At the GGA-PBEsol level, Ta substituting for Al in Ti2AlN in P63/mmc (1 in 8) shows a density of states within about 0.4 eV of the Fermi level of 0.524 states/eV per atom.

According to SevenNet-0 (machine-learned potential), a (001) slab of Cr2V3 in I4/mmm, no. 139 (14.5 Å film) has a surface energy of 2.9 J/m².

At the HISS+SOC level, a (100) slab of GeHfO8Sn2 in Cmmm, no. 65 (9.9 Å film) shows an ionization energy of 8.6 eV.

At the r²SCAN level, neutral V_Al (site 4 of 4) in ordered Sc0.5Al0.5N in Pm, no. 6 (32-atom cell) shows a mean outward shift of the defect site's first shell of neighbours of 0.416 Å and a largest shift of a host atom of 0.781 Å.

At the GGA-PBEsol level, a (001) surface slab of Ca8Mg2Rh (about 13 Å thick (on the ordered crystal's own axes), with Ba for the outermost Ca) shows a mean distance to the nearest neighbour of 3.091 Å.

According to HSE, a (110) slab of MoV3 in Fm-3m, no. 225 (4.2 Å film) has a work function of 4.7 eV.

According to HSE, Sn_P (next to 4 Al) in ordered In0.4Al0.6P0.6As0.4 in Cm, no. 8 (16.7% Sn) has a theoretical widest gap near the Fermi level of 1.159 eV and a theoretical gap between filled and empty levels of 0.000 eV.

At the r²SCAN level, a 2D slab of AgAuCl4 in C2/c, no. 15 (1 layer) shows an electron affinity of 5.8 eV.

According to HSE, the (10-10) surface of Au3Ag3Al2 in P-62m (18.8 Å film) (remark: doubtful: it includes the strain energy of another functional's geometry) has a surface energy of 1.1 J/m².

At the BEEF-vdW level, MgO4VZn in Imma, no. 74 shows a density of states within about 0.4 eV of the Fermi level of 0.324 states/eV per atom, a spin polarisation near the Fermi level of 99.78 % and a largest spin moment on one atom of 0.969 μB.

According to MN12-SX, Bi_Sb in Al5As3NSb in P1, no. 1 (1 in 4) has a theoretical widest gap near the Fermi level of 0.230 eV and a theoretical gap between filled and empty levels of 0.230 eV.

According to r²SCAN, Ti_V (site 1 of 3) in Rh4RuV3 in Amm2, no. 38 (1 in 12) (remark: doubtful: the cells may be in different spin or electronic states, so their differences needn't come from the stated change) has a lattice constant a of 4.290 Å, a lattice constant b of 5.425 Å, a lattice constant c of 9.340 Å, a mean distance from the doped site to its 12 nearest neighbours of 2.696 Å and a change in volume per atom of 1.201 %.

At the HSE level, Se_Sn in cassiterite (O2Sn) (1 in 8) shows a substitution energy of 4.8 eV.

At the DFT-LDA level, neutral Ti_Mo (4-fold site) in Ge3Mo5Si3Ti5 in Cm, no. 8 (32-atom cell, from the pure elements) (remark: doubtful: it includes the strain energy of another functional's geometry) shows a formation energy of -1.0 eV.

At the GGA-PBEsol level, LaMnRhGe2 in I-4m2 shows a density of states within about 0.4 eV of the Fermi level of 0.693 states/eV per atom and a largest spin moment on one atom of 2.663 μB.

According to HSEsol, a (001) slab of PbTe2 in Pa-3, no. 205 (15.3 Å film) (remark: doubtful: it includes the strain energy of another functional's geometry) has a surface energy of 0.2 J/m².

According to r²SCAN, the (100) surface of TaMo2Si6 in C2/m (5.9 Å film) has a mean distance to the nearest neighbour of 2.427 Å, a distance between the film's outermost nuclei of 5.514 Å and a shortest distance between two atoms of 2.296 Å.

At the PBEsol+DMFT level, W_Sc in RhScZn4 in F-43m, no. 216 (1 in 4) shows a largest lasting moment of a d shell in the paramagnet of 0.058 μB and a largest instantaneous moment of a d shell of 1.119 μB.

At the GGA-PBEsol level, BiLaNa2Te4 in P2/m, no. 10 shows a theoretical widest gap near the Fermi level of 1.274 eV and a theoretical gap between filled and empty levels of 1.274 eV.

According to DFT-LDA, chalcopyrite AgInTe2 (remark: doubtful: the gap is so narrow that the bands may be crossed or inverted) has a theoretical band gap of 0.1 eV. In experiments on it, the band gap is 1.0 eV (approximate).

According to r²SCAN, BaGaGeH in P3m1, no. 156 has a volume of 21 Å³ per atom.

According to rVV10, Cr2PdTe6 in P-31m, no. 162 has a formation energy of -0.2 eV per atom.

According to r2SCAN+D3(BJ), a 2D slab of AsNbO4 in P-1, no. 2 (1 layer) has an ionization energy of 6.7 eV.

At the HSE level, S substituting for Te (site 1 of 2) in Cd2Zn2SeTe3 in C2 (1 in 12) shows a theoretical widest gap near the Fermi level of 1.673 eV and a theoretical gap between filled and empty levels of 1.673 eV.

At the r²SCAN level, C14 V2Zr shows a lattice constant a of 5.261 Å, a lattice constant c of 8.216 Å, a density of 6.513 g/cm³, a mean distance to the nearest neighbour of 2.704 Å and a shortest distance between two atoms of 2.568 Å. Experimentally, it has a = 5.288, c = 8.664 Å (hexagonal). Experimentally, V2Zr (Fd-3m) has a density of 6.4 g/cm³.

According to SevenNet-l3i5 (machine-learned potential), ordered Cd0.5Hg0.5BeTe2 in I-4, no. 82 has a bulk modulus of 43 GPa.

At the HSE level, a (101) slab of Sc5Si3 in I4/mcm, no. 140 (9.5 Å film) shows a theoretical band gap of 0.0 eV. As measured, bulk Sc5Si3 (P63/mcm) has a band gap of 0 eV (metallic, no gap).

At the r²SCAN level, Ge2PbSr2 in Cmmm, no. 65 shows a lattice constant a of 4.040 Å, a lattice constant b of 15.39 Å, a lattice constant c of 4.668 Å, a density of 6.038 g/cm³, a mean distance to the nearest neighbour of 2.934 Å and a shortest distance between two atoms of 2.508 Å. Measurements on it find a = 4.024, b = 15.423, c = 4.633 Å (single crystal, single-crystal XRD, on the paper's own axes).

According to r2SCAN+SOC, HfZr6N7 in I4/mmm has a density of states within about 0.4 eV of the Fermi level of 0.314 states/eV per atom.

At the GGA-PBEsol level, a (100) slab of K2NaO4Sb in I-4, no. 82 (15.3 Å film) shows a mean distance to the nearest neighbour of 2.129 Å, a distance between the film's outermost nuclei of 13.87 Å and a shortest distance between two atoms of 1.876 Å.

According to r²SCAN, a (100) slab of As2In3P in I-4m2, no. 119 (4.3 Å film) has an ionization energy of 5.3 eV.

At the PBEsol+DMFT level, a (110) slab of Co2NbSc in P4/mmm, no. 123 (8.6 Å film) shows a largest lasting moment of a d shell in the paramagnet of 0.356 μB, a largest instantaneous moment of a d shell of 1.781 μB and a mass enhancement of the quasiparticles of 1.407.